HSE06 predicts that Cu₂ZnSnSeTe₃ [No. 8] (+1% biaxial strain in the (001) plane) (remark: doubtful) has a calculated energy band gap of 0.55 eV.
PBEsol+DMFT predicts that V₂MoCr [No. 225] has a calculated energy band gap of 0.00 eV.
PBEsol+U gives zircon-type LaVO₄ a calculated energy band gap of 3.21 eV. Measurements on LaVO4 (monoclinic monazite, P21/c) find a band gap of 3.4 eV (powder, 300 K, diffuse reflectance).
mBJ predicts that MgZrO₃ [No. 155] has a calculated energy band gap of 4.33 eV.
HISS predicts that FrFeF₆ [No. 148] (on the lattice of FrOsF6) has a calculated energy band gap of 4.96 eV.
r²SCANh gives HgB2C8P8 [P-3m1] a calculated energy band gap of 1.10 eV.
HSE06 gives In3Al2As2NP2 [Cm] a calculated energy band gap of 0.35 eV.
PBEsol gives cubic double perovskite Ba₂ErTaO₆ a calculated energy band gap of 0.00 eV.
HSE06 gives Na₂LiInI₄ [No. 139] a calculated energy band gap of 2.22 eV.
r2SCAN predicts that V₄WRu [No. 65] (-3% biaxial strain in the (001) plane, other dimensions held) has a calculated energy band gap of 0.00 eV.
PBEsol predicts that MoPt₃ [No. 59] (+1.6% biaxial strain in the (100) plane, other dimensions held) has a calculated energy band gap of 0.00 eV.
DSH gives Sc3InN4 [Cmmm] (+4.5% biaxial strain in the (001) plane, other dimensions held) a calculated energy band gap of 1.91 eV.
HSE06 gives LaHfNbO₆ [No. 163] a calculated energy band gap of 5.39 eV.
PBEsol+DMFT predicts that MoSi₅Ge₆ [No. 156] has a calculated energy band gap of 0.00 eV.
LDA (VWN) predicts that MgPtNiZn [I-4m2] has a calculated energy band gap of 0.00 eV.
PBEsol+D3(BJ) predicts that BaRaCaSeO₆ [No. 216] (on the lattice of BaRaCaTeO6) has a calculated energy band gap of 1.94 eV.
DSH predicts that InB₄N₅ [No. 44] (at 3 GPa) has a calculated energy band gap of 3.77 eV.
HSE06 gives Al₂Te₅ [No. 87] a calculated energy band gap of 1.82 eV.
PBE0 gives BiAlS₃ [No. 11] a calculated energy band gap of 2.78 eV.
LDA gives ScAuO2 [R-3m] a calculated energy band gap of 1.73 eV.
MS-B86bl predicts that AgPt [No. 129] (4 + 4 superlattice) has a calculated energy band gap of 0.00 eV.
HSE06 predicts that IrNi₂ZnB [No. 123] has a calculated energy band gap of 0.00 eV.
HSE06 gives TiRuAgPt [No. 47] a calculated energy band gap of 0.00 eV.
GAM gives ZrRu₂Ge [No. 123] a calculated energy band gap of 0.00 eV.